Computed values

AgIn intermetallic (space group Pm-3m, #221); r2SCAN meta-GGA; V/N 21 Å³ per atom
stishovite (SiO₂); rigid-ion Morse (force field); V/N 8 Å³ per atom [experimental value: volume = 7.79 Å³/atom (diffraction)]
rock-salt InN (space group Fm-3m, #225); SevenNet-l3i5 (machine-learned potential); V/N 13 Å³ per atom [experimental value: InN (P63mc): volume = 15.39 Å³/atom (diffraction)]
vanadium tin platinum telluride (V₂SnPt₂Te₁₀) (space group Cm, #8); rVV10; V/N 28 Å³ per atom
Sr2SnO4 (space group P42/ncm), +1.2% biaxial strain in the (001) plane; r2SCAN meta-GGA; V/N 15 Å³ per atom
CdGa2 (space group I4/mmm); DFT (PBEsol); V/N 19 Å³ per atom
C₁₂H₄N₂Te₂ (space group P-1, #2); r2SCAN+D3(BJ); V/N 14 Å³ per atom
HfCrN (space group P4/nmm), +1% uniaxial strain along [001]; HSE06 hybrid DFT; V/N 12 Å³ per atom
CS₂ (space group Cmce, #64), under 0.5 GPa; HSE06+D3; V/N 27 Å³ per atom
GeS₂ (space group P2₁/c, #14); rev-vdW-DF2; V/N 24 Å³ per atom [experimental value: GeS2 (I-42d): volume = 22.88 Å³/atom (diffraction)]
ordered Cd₀.₆Hg₀.₄S₀.₆Te₀.₄ (space group I-4m2, #119), +1.2% uniaxial strain parallel to [001]; HSE06 hybrid DFT; V/N 29 Å³ per atom
layered perovskite K₂MnF₄; SevenNet-0 (machine-learned potential); V/N 17 Å³ per atom